DFT results

Within DFT-r2SCAN, Tb13Cr3Ge2Te12 (P4mm) is found to have a heat of formation of -1.29 eV/atom.
Within DFT-r2SCAN, intermetallic FePd3Al4 (R3, #146) is found to have a calculated band gap Eg of 0.00 eV.
Within r²SCANh, Be4Ga2Ge3SiN10 (P2_1, #4) is found to have a calculated band gap Eg of 4.85 eV.
Within r²SCAN+U, Ti2GeO5 (P2_1/c, #14) is found to have a mass density of 4.32 g cm⁻³ and a signed distance to the hull of all other phases (positive above) of 34 meV atom⁻¹.
Within DFT-r2SCAN, the (01-15) surface of Sr5Ni2Pd11 (R-3m) is found to have a surface energy γ of 1.19 J/m2.
Within DFT-r2SCAN, titanium boride (Ti3B) (I4/mmm, #139) is found to have a maximum magnetic moment on an individual atom of 0.61 Bohr magnetons, a magnetisation μ0M of 0.08 T, a magnitude of the spin polarization at the Fermi level of 6 % and a min(E_non-FM) − EFM of -18 meV per magnetic atom.
potassium gold oxide (KAuO2) (P2_1/c, #14) was studied in DFT-r2SCAN, where its bulk modulus B equals 64 GPa.
magnesium molybdenum nitride (MgMo2N4) (R-3m, #166) was studied in DFT-r2SCAN, where its volume equals 9.6 A^3/atom.
Within DFT-r2SCAN, niobium iron silicide (Nb2Fe3Si) (P6_3/mmc, #194) is found to have a heat of formation of -0.35 eV/atom.
Within HSE06+D3, Tl6Se2S (P31m, #157) is found to have a HSE06 bulk modulus of 23 GPa, an elastic shear modulus μ at the HSE06 level of 11 GPa, an E (HSE06) of 28 GPa, an average sound velocity of 1.22 km/s and a G_min of 5.2 GPa.
Mg5P2Te2 (R-3m) was studied in r²SCAN+rVV10, where its mass density equals 3.64 g cm⁻³, its signed distance to the hull of all other phases (positive above) equals 32 meV atom⁻¹ and its E_coh equals 3.23 eV/atom.
Within DFT-r2SCAN, zirconium tantalum carbide (ZrTa2C2) (R3m, #160) is found to have a heat of formation of -0.73 eV/atom.
lead beryllium fluoride (PbBeF6) (P2_1/m, #11) was studied in DFT-HSE06, where its calculated band gap Eg equals 4.30 eV.
Within DFT-r2SCAN, iron oxide (FeO3) (Pm-3m, #221) is found to have a rigidity modulus of 54 GPa and a Young's modulus of 144 GPa.
bismuth oxide (Bi2O3) (P4_2, #77) was studied in DFT-r2SCAN, where its volume equals 22.6 A^3/atom. In experiments on Bi2O3 (P-421c), the volume is 16.91 Å³/atom (diffraction).
manganese cobalt germanide (MnCo2Ge2) (P-3m1, #164) was studied in DFT-r2SCAN, where its calculated band gap Eg equals 0.00 eV.